First-principles data

UPSe (P4/nmm, tetragonal)
functional: DFT (r2SCAN)
average volume per atom: 21.8 Å³/atom
lab value: volume = 21.30 Å³/atom (diffraction)

Cs2VCl5Br (I4mm, tetragonal)
functional: PET-OMat-S (machine-learned potential)
Hill shear modulus: 3.38 GPa
E_VRH: 8.95 GPa
elastic constant C11: 16.01 GPa
elastic constant C12: 4.68 GPa
elastic constant C13: 6.27 GPa
elastic constant C33: 10.59 GPa

intermetallic Cr7Sn (Pm-3, cubic), cell parameters taken from Cr7Ge
functional: DFT (PBEsol)
electronic density of states near the Fermi level (within about 0.2 eV): 0.813 states/eV per atom

Cd5ZnSe4Te2 (P3m1)
functional: SOGGA
softest optical mode frequency at q = 0 (negative if unstable): 15.57 cm^-1

Sr3VN3 (Cmcm)
functional: DFT (r2SCAN)
average volume per atom: 18.8 Å³/atom

NTe (Cmcm, orthorhombic)
functional: r²SCAN+D3(BJ)
computed bandgap: 0.00 eV

C2H7N3O2 (P-1, triclinic), at p = 3 GPa
functional: r²SCAN+D3(BJ)
remark: doubtful: two programs disagree under rVV10
lattice constant c: 8.207 angstrom
lab value: C2H7N3O2 (P-1): a = 4.345, b = 6.295, c = 8.543 Å (single crystal, 293 K, single-crystal X-ray diffraction, on the paper's own axes)

yttrium aluminum silicide (Y2Al3Si2) (C2/m, monoclinic)
functional: HISS
electronic density of states near the Fermi level (within about 0.2 eV): 0.245 states/eV per atom

cesium beryllium arsenide (CsBe4As3) (P4/mmm, tetragonal)
functional: DFT (r2SCAN)
B0: 50 GPa

intermetallic VCrIr6 (P4/mmm, tetragonal)
functional: DFT (LDA)
B0: 371 GPa

intermetallic Nb3ZnIn2 (P4/mmm, tetragonal), cell parameters taken from Zr3ZnIn2
functional: DFT (PBEsol)
Hill shear modulus: 41.78 GPa
E_VRH: 106.8 GPa
elastic constant C11: 150.0 GPa
elastic constant C12: 30.83 GPa
elastic constant C13: 55.54 GPa
elastic constant C33: 136.7 GPa

intermetallic YNiZn4 (F-43m, cubic)
functional: r²SCAN+rVV10
computed bandgap: 0.00 eV

RbNaCuP (P21/m)
functional: PET-OMat-S (machine-learned potential)
ΔHf: -0.32 eV atom⁻¹

MoSnTe4 (Cmc21)
functional: r²SCAN+rVV10
ΔHf: -0.07 eV atom⁻¹

TlInCl6 (C2), -3.6% biaxial strain in the (001) plane, other dimensions held
functional: HSE06+BSE
electron–hole binding energy of the lowest direct excitonic state: 1.254 eV
lowest bright exciton energy: 2.861 eV
refractive index at 589 nm including excitonic effects: 2.076

tantalum vanadium tungsten carbide (TaVW2C3) (R3m, rhombohedral)
functional: PET-OMat-S (machine-learned potential)
elastic constant C44: 36.32 GPa
Poisson's ratio (Voigt–Reuss–Hill average): 0.368
isotropic aggregate VP: 5.456 km s⁻¹
S-wave velocity of the polycrystalline material: 2.493 km s⁻¹
Debye temperature from elastic constants: 372.4 K

aluminium diboride (AlB2) (P6/mmm, hexagonal), uniaxially strained by -2% along [1-100]
functional: MS1
electronic density of states near the Fermi level (within about 0.2 eV): 0.126 states/eV per atom
energy difference ΔE with respect to the unstrained lattice: 6.841 meV/atom
uniaxial stress σ (positive in tension): -12.35 GPa

NaHg2AlS4 (I-42m)
functional: DFT (r2SCAN)
computed minimum direct energy gap: 1.459 eV

Ga5AsSb4 (I-4), +0.75% biaxial strain in the (110) plane
functional: hybrid DFT (HSE06)
lattice constant c: 6.088 angstrom
ρ: 5.429 g/cm^3
average nearest-neighbour interatomic distance: 2.572 angstrom
d_min(Ga–first shell): 2.490 angstrom
longest Ga–neighbour distance in the first coordination sphere: 2.672 angstrom
lattice strain Δd/d0 of the (110) planes: -0.470 %

cadmium zirconate (CdZrO3) (Pnma, orthorhombic), cell parameters taken from CaZrO3
functional: MACE-MPA-0 (machine-learned potential)
Hill shear modulus: 62.41 GPa
E_VRH: 164.5 GPa
Poisson's ratio (Voigt–Reuss–Hill average): 0.318
isotropic aggregate VP: 6.115 km s⁻¹
S-wave velocity of the polycrystalline material: 3.159 km s⁻¹
Debye temperature from elastic constants: 443.7 K

SrCaAg2AsP (P-3m1, trigonal), ε_biax = -1.5% in the (0001) plane
functional: hybrid DFT (HSE06)
lattice strain Δd/d0 of the (0001) planes: 1.067 %

rhombohedral graphite (carbon) (R-3m, rhombohedral), uniaxially strained by +1.5% along [11-20]
functional: vdW-DF2
computed bandgap: 0.00 eV
lab value: C (diamond, Fd-3m): band gap = 5.47 eV (undoped)

ruthenium nickel silicide (Ru2NiSi2) (I4mm, tetragonal)
functional: DFT (LDA)
remark: doubtful: it includes the strain energy of another functional's geometry
ΔHf: -0.50 eV atom⁻¹

hafnium vanadium cobalt germanide (Hf3VCo2Ge3) (Amm2, orthorhombic)
functional: DFT (LDA)
remark: doubtful: it includes the strain energy of another functional's geometry
ΔHf: -0.67 eV atom⁻¹

intermetallic Sc4Co3 (R-3m, rhombohedral), cell parameters taken from Sc4Ir3
functional: DFT (r2SCAN)
elastic constant C33: 74.42 GPa
elastic constant C44: 47.42 GPa
Poisson's ratio (Voigt–Reuss–Hill average): 0.293
isotropic aggregate VP: 4.711 km s⁻¹
S-wave velocity of the polycrystalline material: 2.550 km s⁻¹
Debye temperature from elastic constants: 319.8 K

intermetallic CaIrIn (Pnma, orthorhombic)
functional: MACE-MPA-0 (machine-learned potential)
remark: without LO-TO splitting
maximum zone-center phonon frequency (no LO-TO splitting): 183 cm^-1

Ba2Li2STeF2 (P4mm, tetragonal)
functional: PET-MAD-S 1.6 (machine-learned potential)
elastic constant C44: 30.71 GPa
Poisson's ratio (Voigt–Reuss–Hill average): 0.237
isotropic aggregate VP: 4.129 km s⁻¹
S-wave velocity of the polycrystalline material: 2.424 km s⁻¹
Debye temperature from elastic constants: 284.3 K

KNaBeGeBr6 (R3, rhombohedral), cell parameters taken from KNaBeGeCl6
functional: revM06
computed bandgap: 5.96 eV

intermetallic MnFe2PtNi2 (P4mm, tetragonal), ε_biax = +1% in the (001) plane
functional: DFT (PBEsol)
remark: doubtful
magnetic moment: 0.00 Bohr magnetons per atom

intermetallic Hf3Pd2In3 (P-62m, hexagonal)
functional: r²SCAN+SOC
electronic density of states near the Fermi level (within about 0.2 eV): 0.602 states/eV per atom

TiSnS2Se2 (P-3m1, trigonal)
functional: r²SCAN+rVV10
remark: doubtful: the gap is so narrow that the bands may be inverted
harmonic average of the effective mass of holes over crystal directions: 0.507 m₀

intermetallic CuIr7 (Fm-3m, cubic), ε_biax = -3% in the (001) plane
functional: DFT (PBEsol)
energy difference ΔE with respect to the unstrained lattice: 43.85 meV/atom
average in-plane stress (tensile positive): -17.93 GPa